formula; space group; theory; volume [Å³ per atom]; expt.
MnCoPtAl; F-43m; r2SCAN meta-GGA; 13; -
Mg4Ag3Ga; P4/mmm; r2SCAN+rVV10; 18; -
Ba3Mg5ZnSb6; P31m; DFT (PBEsol); 31; -
C11b Ti2Pd; -; r2SCAN meta-GGA; 16; volume 16.00 Å³/atom (diffraction)
Y3PSb2; I4/mmm; DFT (PBEsol); 26; -
PtRu3Al4; P4/mmm; PET-OMat-S (machine-learned potential); 14; -
Zr2IClBr4; Amm2; rev-vdW-DF2; 31; -
KAgO2; P2/m; r2SCAN-L; 16; -
Zr4In2N; I4_1/amd; r2SCAN meta-GGA; 20; -
CuAg; Pmma; r2SCAN meta-GGA; 14; -
IrCo2AgAl4; R-3m; r2SCAN meta-GGA; 13; -
Na3LaCl6; R-3; HSE06 hybrid DFT; 29; -